K$_{2}$HgBr$_{2}$Cl$_{2}$ (C2/m) was studied in r2SCAN+D3(BJ)-ATM, where its relative permittivity ε$_{r}$ (electronic contribution, averaged over directions) equals 3.091 and its isotropically averaged refractive index n(λ → ∞) equals 1.758.
Within DFT-PBEsol, RhAl$_{3}$S$_{6}$ (R$\bar{3}$) (+1.6% strain along the [0001] axis, no transverse cell relaxation) (remark: doubtful) is found to have a relative permittivity ε$_{r}$ (electronic contribution, averaged over directions) of 11.41 and an isotropically averaged refractive index n(λ → ∞) of 3.378.
ordered SrS$_{0.2}$Se$_{0.8}$ (I4/mmm) was studied in r2SCAN+D4, where its relative permittivity ε$_{r}$ (electronic contribution, averaged over directions) equals 4.606, its isotropically averaged refractive index n(λ → ∞) equals 2.146 and its birefringence Δn (n$_{e}$ − n$_{o}$) equals -0.001.
ordered Mg$_{0.25}$Cd$_{0.75}$S$_{0.75}$Se$_{0.25}$ (Cm) was studied in r2SCAN+D4, where its relative permittivity ε$_{r}$ (electronic contribution, averaged over directions) equals 5.173 and its isotropically averaged refractive index n(λ → ∞) equals 2.274.
Within DFT-r2SCAN, BiSb3Nb4O16 (P1) is found to have a relative permittivity ε$_{r}$ (electronic contribution, averaged over directions) of 5.361 and an isotropically averaged refractive index n(λ → ∞) of 2.315.
Within DFT-PBEsol, NaIrS$_{2}$ (R$\bar{3}$m) (remark: doubtful) is found to have a relative permittivity ε$_{r}$ (electronic contribution, averaged over directions) of 10.14 and an isotropically averaged refractive index n(λ → ∞) of 3.185.
When GaPO4 (P3121) is measured, the electronic permittivity is 2.57 (optical). When GaPO4 (quartz type, P3121) is measured, the refractive index is 1.603 (at 589 nm). GaPO4 (C2221) was studied in DFT-r2SCAN, where its relative permittivity ε$_{r}$ (electronic contribution, averaged over directions) equals 2.456 and its isotropically averaged refractive index n(λ → ∞) equals 1.567.
ordered LiTa$_{0.5}$Nb$_{0.5}$O$_{3}$ (P1) was studied in r2SCAN+D3(BJ), where its relative permittivity ε$_{r}$ (electronic contribution, averaged over directions) equals 3.803 and its isotropically averaged refractive index n(λ → ∞) equals 1.950.